[mTASK] O5Sc2Sr2 (C2/m, monoclinic) (remark: doubtful): me* = 2.11 m_e
[r²SCAN] Au2BeGeO4 (I-4, tetragonal): average volume per atom = 12.0 Å^3/atom
[HSE] AgGaGeO4 (I-4, tetragonal): calculated min. direct gap = 3.322 eV
[RPA@r²SCAN] Ag3Cd (Pm-3m): formation energy per atom = -0.09 eV/atom
[GGA-PBEsol] MnPd7 (Fm-3m, cubic) (remark: not the ground state): formation energy per atom = -0.10 eV/atom
[LDA] N6NbTi2Zr3 (P3m1, trigonal) (remark: doubtful: it includes the strain energy of another functional's geometry): formation energy per atom = -2.26 eV/atom
[r²SCAN] Al4FeRu3 (P4/mmm, tetragonal): density of states within about 0.2 eV of the Fermi energy = 0.528 states/eV per atom, DOS spin polarization near EF = -9.57 %, largest single-site spin moment (m_max) = 2.407 Bohr magnetons
[TPSS] ordered RhSn1.5Si0.5 (Fmm2, orthorhombic): density of states within about 0.2 eV of the Fermi energy = 0.393 states/eV per atom
[GGA-PBEsol] BiPSc2 (P63/mmc, hexagonal): average volume per atom = 21.7 Å^3/atom
[AM05] ordered Mg0.25Zn0.75O (P-43m, cubic), under 4 GPa pressure: average volume per atom = 11.6 Å^3/atom
[GGA-PBEsol] Ge2NbSb2Zr (P4mm, tetragonal) (remark: without LO-TO splitting): top zone-centre optical mode = 245 cm⁻¹
[vdW-DF] Cu2GeSe3TeZn (Cm, monoclinic) (remark: doubtful: it includes the strain energy of another functional's geometry): formation energy per atom = -0.19 eV/atom
[HSE] Y2CuZnAs2O2 (P-4m2): average volume per atom = 16.9 Å^3/atom
[r²SCAN+D3(BJ)+SOC] C2Nb2Zr (R-3m, rhombohedral): formation energy per atom = -0.81 eV/atom
[GGA-PBEsol] AsGa2N (R3m, rhombohedral), under 3 GPa pressure: resistivity ρ at 300 K = 44.5 micro-ohm cm
[GGA-PBEsol] CoSi (Immm, orthorhombic): wavenumber of the lowest-lying optical phonon at the Brillouin zone centre (negative if imaginary) = 173.5 cm⁻¹
[GGA-PBEsol] K3In2I5 (C2/m): me* = 0.55 m_e
[GGA-PBEsol] Zr4HfRu (P4/mmm): wavenumber of the lowest-lying optical phonon at the Brillouin zone centre (negative if imaginary) = 67.80 cm⁻¹, phonon-limited in-plane resistivity ρab at 300 K = 28.87 micro-ohm cm, e-ph resistivity at 300 K (I ∥ c) = 103.1 micro-ohm cm, electron-phonon coupling parameter = 0.680, electron mean free path at 300 K = 2.943 nm
[GGA-PBEsol] AgY3Zn2 (P4/mmm, tetragonal): density of states within about 0.4 eV of the Fermi energy = 0.868 states/eV per atom
[DSH+SOC] Cs2MgSTe2Zn (Cm, monoclinic): calculated bandgap energy = 3.64 eV
[LDA] ordered ZnSe0.25Te0.75 (R3m, rhombohedral) (remark: without LO-TO splitting): top zone-centre optical mode = 229 cm⁻¹
[GGA-PBEsol] Nb3Pd2 (I4/mmm, tetragonal), (001) in-plane biaxial strain of +1.5%: density of states within about 0.2 eV of the Fermi energy = 0.803 states/eV per atom, strain energy per atom = 8.041 meV per atom, avg. in-plane stress (+ = tension) = 5.187 GPa
[GGA-PBEsol] Li2S3Si (Cmc21, orthorhombic): static relative permittivity = 7.1
[WC] Cu2IrZn (P4/mmm, tetragonal): density of states within about 0.2 eV of the Fermi energy = 0.485 states/eV per atom, avg. Fermi velocity vF = 5.112 10⁵ m/s
[WC] MnPd2 (C2/m, monoclinic) (remark: not the ground state): net magnetic moment μ = 1.51 μB/atom
[r²SCAN] antiperovskite Mg3NSb: formation energy per atom = -0.75 eV/atom
[DSH] Ag2HgGeS4 (I-42m), -3% biaxial strain in the (001) plane: calculated min. direct gap = 1.730 eV
[rMS-RPBEl] Y3ScC2S2 (P3m1) (remark: doubtful: it includes the strain energy of another functional's geometry): formation energy per atom = -1.31 eV/atom
[RPA@r²SCAN] BIr (P-6m2, hexagonal) (remark: doubtful: it includes the strain energy of another functional's geometry): formation energy per atom = -0.14 eV/atom
[r²SCAN] C3GeSi5Sn3 (Cm, monoclinic): average volume per atom = 18.3 Å^3/atom
[GGA-PBEsol] Sn5Si7 (Cm), at 3 GPa: density of states within about 0.4 eV of the Fermi energy = 0.142 states/eV per atom
[rigid-ion Morse (force field)] polar orthorhombic O2Zr: average volume per atom = 11.4 Å^3/atom [measured: volume 11.28 Å³/atom (diffraction)]